Calculated properties

AMSET without the carriers' screening of phonons (r2SCAN's bands fitted to HSE06's, with spin-orbit coupling) gives BaCu₂O₂ (I4₁/amd) an AMSET-calculated electron mobility μ_e at 600 K of 12 cm2/V·s, a maximum n-type power factor at 600 K (AMSET) of 2.5 μW/(cm K²), an n-type Seebeck coefficient S (10¹⁹ cm⁻³, 600 K, AMSET) of -282 μV/K, a maximum figure of merit zT under electron doping at 600 K using an assumed lattice thermal conductivity of 0.13, an AMSET-calculated n-type mobility at 600 K along the axis with the second-highest mobility of 15 cm2/V·s and a polar optical phonon scattering rate of electrons in the pure crystal at 600 K of 350.5 per ps.

In the lab, CdGa2Te4 (I-4) shows a density of 5.9 g/cm³ (defect chalcopyrite). r2SCAN+rVV10 predicts that defect chalcopyrite cadmium gallium telluride has a density of 5.66 g/cm³, a signed distance to the hull of all other phases (positive above) of -16 meV atom⁻¹ and a crystal binding energy relative to isolated atoms of 2.93 eV atom⁻¹.

r2SCANh predicts that strontium gallium tantalate (Sr₂GaTaO₆) (I4/m) has a theoretical direct band gap of 5.50 eV, a bandgap calculated with spin–orbit coupling (SOC) of 5.39 eV, a density of 7.12 g/cm³ and a signed distance to the hull of all other phases (positive above) of -37 meV atom⁻¹.

G₀W₀@r2SCAN (with r2SCAN's spin-orbit coupling added) predicts that ordered Mg₀.₈Zn₀.₂O (C2/m) has a theoretical spin-orbit-corrected G0W0 minimum direct gap of 7.08 eV and a theoretical ΔE_g (direct minus fundamental, SOC-corrected G0W0) of 0.54 eV.

DFT-r2SCAN gives Ba₂LaNi₃O₇ (Pmmm) a K_0 of 130 GPa.

r2SCAN+rVV10 gives SnSe₃ (P2₁/m) a net magnetization of 0.00 Bohr magnetons per atom.

In experiments on NdRh3B2 (P6/mmm), the volume is 13.33 Å³/atom (diffraction). DFT-r2SCAN gives NdRh₃B₂ (P6/mmm) a volume per atom of 13.4 Å³/atom.

DFT-r2SCAN gives Sr3CrSe5 (P63/mcm) a reflectance difference between polarizations at 633 nm of 5 points, an imaginary part of the interband dielectric function averaged over 800–2500 nm of 0.7, a volume-normalized absorption cross-section of a small spherical particle in water, averaged over λ = 700–1350 nm of 8.0 μm² per μm³ and a volume-normalized absorption cross-section of a small spherical particle in water, averaged over λ = 400–700 nm of 9.3 μm² per μm³.

DFT-r2SCAN gives Zr₄Al₂S (C2/m) a 300 K resistivity of 8-nm-wide square nanowires from r2SCAN, corrected for spin-orbit interaction where applicable of 37.2 μΩ·cm, a Drude momentum relaxation time of electrons at 300 K in r2SCAN, with any spin-orbit coupling correction included of 9.4 fs, an electron-phonon resistivity at 77 K in the Ziman approximation of 6.86 μΩ·cm, a plasma frequency (r2SCAN, with any SOC correction) of 3.48 eV, a temperature coefficient of the phonon-limited resistivity at 300 K (r2SCAN, with any spin-orbit correction) of 0.366 % per K and a maximum-to-minimum directional resistivity ratio from r2SCAN with any spin-orbit coupling correction of 2.13.

r2SCAN+rVV10 predicts that MgZn₂N₂ (P3̄m1) has a formation energy from the elements of -0.37 eV atom⁻¹.

DFT-r2SCAN predicts that a (100)-oriented surface of AgCd₂AlTe₄ (I4̄) has a surface energy of 0.44 J m-2.

DFT-HSE06 gives weberite-type La₃TaO₇ an optical dielectric constant of 4.18, a minimum optical phonon frequency at q = 0 of -52 cm-1 and a top of the phonon spectrum at Γ with the LO–TO correction applied of 861 cm-1.

r2SCAN+rVV10 predicts that NiCu₆Zn₁₂ (R3̄) has an ω_p,mid/ω_p,max (principal values) of 1, a solar absorptivity of a planar surface of 29 %, a visible light transmission (VLT) at 10 nm film thickness of 16 %, a negative of the ratio of the real to the imaginary part of the permittivity at 1064 nm of 0.58, a power reflection coefficient at 1064 nm of 75 % and a reflectance difference between polarizations at 1064 nm of 6 points.

DFT-HSE06 predicts that Rb₂GeTeO₆ (R3) has a theoretical direct band gap of 4.79 eV.

PBEsol, with HSE06's band energies predicts that CaBi₂O₆ (P3̄1m) has an electron mobility weighted by the density-of-states effective mass to the power 3/2 of 28 cm2/V·s and a μ_n (∥ c) of 87 cm2/V·s.

DFT-r2SCAN predicts that a (111)-oriented surface of ScCo₃C (Pm3̄m) has a surface energy of 2.31 J m-2.

DFT-r2SCAN predicts that a (100)-oriented surface of Pm₃Nb₂N₆ (I4/mmm) has a surface energy of 1.39 J m-2.

r2SCAN+rVV10 gives a (100)-oriented surface of Hf₂ZrN₄ (Pnma) a surface energy of 2.08 J m-2.

DFT-r2SCAN predicts that HfNiAg (I4mm) has a square root of the Fermi-surface average of v_F² of 5.54 10⁵ m/s, a ħω_p,a of 4.58 eV, a plasma frequency for light polarized along b of 4.58 eV and a ħω_p,c of 3.31 eV.

r2SCAN+rVV10 gives ZnSnBi2 (I-42d) a volume per atom of 34.1 Å³/atom.

DFT-r2SCAN predicts that AgV₂O₆ (P1̄) has a mean free path above which phonons carry half of the heat at 300 K (Boltzmann transport, r²SCAN) of 10.0 nm and a four-phonon (4ph) share of scattering among the phonons responsible for heat transport at 300 K from the Peierls–Boltzmann equation in r2SCAN of 7.0 %.

In the lab, NiSO4 (Cmcm) shows a volume of 10.68 Å³/atom (diffraction). r2SCAN+U+rVV10 gives nickel sulphate (NiSO₄) (Cmcm) a volume per atom of 10.5 Å³/atom.

DFT-r2SCAN gives NaBC (P63/mmc) a formation energy from the elements of -0.10 eV atom⁻¹.

harmonic phonons (r2SCAN+U, with PBEsol+U's Born charges) gives NaGdCu6O8 (Pm-3) (element: Cu) a r2SCAN+U frequency of the lowest zone-center optical mode (imaginary reported as negative) of 143 cm-1, a highest Γ-point phonon frequency without LO-TO splitting (r2SCAN+U) of 567 cm-1, a r2SCAN+U frequency of the lowest cell-doubling zone-boundary phonon (imaginary modes listed as negative) of 50 cm-1, a wavenumber of the largest imaginary mode at the r²SCAN+U level (written as negative, 0 if absent) of 0 cm-1, a maximum phonon frequency (r2SCAN+U) of 583 cm-1 and a centroid of the r2SCAN+U phonon DOS of 317 cm-1.

DFT-r2SCAN gives Cs₂AgNbSe₄ (Fddd) a net magnetization of 0.00 Bohr magnetons per atom.

DFT-r2SCAN gives LaScGe₂O₇ (C2) a volume per atom of 13.7 Å³/atom.

DFT-r2SCAN predicts that the (310) surface of LaNi2In2 (C2/m) (no spin) has a work function of 3.80 eV.

DFT-r2SCAN gives Sc₂AsTe (R3̄m) a square root of the Fermi-surface average of v_F² of 5.01 10⁵ m/s, a ħω_p,a of 4.18 eV, a plasma frequency for light polarized along b of 4.18 eV and a ħω_p,c of 2.58 eV.

r2SCAN+U with independent particles and r2SCAN+U's gap, where absorption reaches 1 per μm predicts that Mg₃NiO₄ (Pm3̄m) (remark: by direct transitions alone, 0.40 eV above the indirect gap) has an absorption onset (α = 1 μm⁻¹) of 4.30 eV.

phonons alone in r2SCAN, at 300 K predicts that Mg₂Ga₅ (I4/mmm) has an electron MFP at 300 K (r²SCAN, incl. SOC correction if any) of 12.7 nm and a resistivity due to phonon scattering at 300 K, calculated with the r2SCAN functional and any correction for spin-orbit interaction of 16.67 μΩ·cm.

As measured, NaMg(SO4)F·2H2O (P21/m) has a density of 2.42 g/cm³ (uklonskovite). DFT-HSE06 predicts that uklonskovite (NaMg(SO₄)F·2H₂O) has a theoretical direct band gap of 7.14 eV, a density of 2.38 g/cm³ and a signed distance to the hull of all other phases (positive above) of 3 meV atom⁻¹.

DFT-r2SCAN predicts that Cr4SiS8 (F-43m) has a fraction of the positive contribution to thermal expansion canceled by modes with negative Grüneisen parameters at 300 K (r2SCAN) of 0.00 % and a r2SCAN full-QHA average linear CTE at 300 K of 9.7 ppm/K.